Crystal  Space group  Case  Theory  Remark  Result  lab value
θ-Al$_2$Cu  -  (001) plane strained biaxially by +1%  PBEsol  -  strain component in the direction normal to (001) -0.722 %  -
α-cristobalite SiO2  P41212  +2.4% uniaxial strain along [100], other dimensions held  PBE0@PBE  -  calculated smallest direct gap 8.111 eV  unstrained SiO2 (P42/mnm): optical gap 8.75 eV (single crystal, 290 K, optical absorption threshold)
MgCdHg2Te4  Pmm2  +0.75% uniaxial strain along [001]  PET-MAD-S 1.6+D3(BJ) (machine-learned potential)  -  cell volume per atom 34.3 A^3/atom  -
Ag$_{12}$Sn$_3$Sb  Pmm2, #25  [100] axis strained uniaxially by +1.5%  PW91  -  density of states within about 0.4 eV of the Fermi energy 0.258 states/eV per atom  -
Be3CdS2Se2  R3m  -  PET-OMat-S (machine-learned potential)  -  G$_{Hill}$ 37.03 GPa; Hill-averaged Young's modulus 93.62 GPa; second-order elastic constant C$_{11}$ 109.4 GPa; second-order elastic constant C$_{12}$ 33.22 GPa; second-order elastic constant C$_{13}$ 38.33 GPa; second-order elastic constant C$_{33}$ 170.3 GPa  -
NaGe2N3  Cmc21  -2.25% uniaxial strain along [010]  PBE  -  largest Ge–ligand distance in the first coordination shell 1.894 Å; average Poisson strain 0.562 %  -
SbO  Pm-3m, #221  -  AM05  -  calculated electronic band gap 0.00 eV  -
rhombohedral antimony triiodide  -  under 8 GPa pressure  PBE+D3(BJ)  -  lowest zone-centre optic mode frequency (negative when imaginary) 47.15 cm⁻¹; mean clamped-ion dielectric constant 12.66; directionally averaged long-wavelength refractive index 3.559  SbI3 (R-3) at ambient pressure: electronic permittivity 5.3 (in the basal plane), refractive index 2.78 (at 589 nm, 298 K)
Ti$_2$SiGe  P-6m2, #187  -  rSCAN  doubtful  density of states within about 0.2 eV of the Fermi energy 0.338 states/eV per atom  -
Fe2CoPt  P-6m2  -  r2SCAN  -  total magnetic moment per atom 1.95 μ_B/atom  -
BeY$_3$PS$_4$  P-43m, #215  (001) plane strained biaxially by -4.5%  PW91  -  strain-induced change in total energy 30.85 meV per atom; average in-plane normal stress (+ tensile, − compressive) -5.020 GPa  -
Na$_3$SbAs$_2$Cl$_2$  Fmm2, #42  under 4.5 GPa pressure  LDA  -  cell volume per atom 20.1 A^3/atom  -
LiCuB$_2$Si$_2$  P-3m1, #164  -  PBEsol  -  cell volume per atom 12.0 A^3/atom  -
PbZnSe$_2$  -  2D sheet, both in-plane lattice constants changed by +4.5%  PBE  -  lowest zone-centre optic mode frequency (negative when imaginary) 24.99 cm⁻¹  -
YbMn2Sb2  P-3m1  -3% biaxial strain in the (0001) plane  WC  doubtful: the average over energy may be far from the value at the Fermi level itself, and can even change the other way  density of states within about 0.2 eV of the Fermi energy 0.926 states/eV per atom  -
VTe2  -  sheet, +1% biaxial strain in its plane  PBEsol  -  average nearest-neighbor distance 2.673 Å; thickness d from the bottommost to the topmost atom 3.451 Å; minimum first-shell distance around Te 2.673 Å; largest Te–ligand distance in the first coordination shell 2.673 Å  -
HfZrNi2Si4  Pm  +1.5% biaxial strain in the (001) plane  LDA  -  density of states within about 0.2 eV of the Fermi energy 0.311 states/eV per atom  -
Ge$_2$COS  Cc, #9  (001) plane strained biaxially by +1.5%  PBE0@PBE  -  calculated electronic band gap 3.02 eV  -
In$_2$GaSb$_3$  Imm2, #44  -  r2SCAN  doubtful: it includes the strain energy of another functional's geometry  heat of formation -0.22 eV atom⁻¹  -
chalcopyrite copper aluminum diselenide  -  (001) plane strained biaxially by +1.5%  HSE06  -  calculated smallest direct gap 2.195 eV  unstrained CuAlSe2 (I-42d): band gap 2.67 eV (direct)
V2S3Se  -  sheet, +4% biaxial strain in its plane  PBEsol  doubtful  electron work function 5.76 eV  -
ScAlN2  P4/mmm  -  HSE06  -  calculated smallest direct gap 1.816 eV  -
SrCaSn$_2$O$_6$  P4/mmm, #123  -  PBEsol  -  G$_{Hill}$ 88.80 GPa; Hill-averaged Young's modulus 224.8 GPa; second-order elastic constant C$_{11}$ 314.3 GPa; second-order elastic constant C$_{12}$ 84.12 GPa; second-order elastic constant C$_{13}$ 81.77 GPa  -
InGa$_2$AlO$_6$  Cm, #8  -  SevenNet-l3i5 (machine-learned potential)  -  cell volume per atom 11.6 A^3/atom  -